DFT results

When tetragonal CaSiN2 (space group I-42d) is calculated with DFT (PBE), the volume per atom is 12.2 Å^3/atom. Experiment gives CaSiN2 (Pbca) a volume of 12.11 Å³/atom (150 K, diffraction). We ran r2SCAN meta-GGA on hexagonal PaAl3 (space group P63/mmc) and found that its volume per atom is 19.4 Å^3/atom. When orthorhombic MgTlBi (space group Pnma) is calculated with r2SCAN+rVV10, the volume per atom is 29.6 Å^3/atom. When tetragonal Pt2CuZn (space group P4/mmm) is calculated with r2SCAN meta-GGA, the volume per atom is 13.8 Å^3/atom.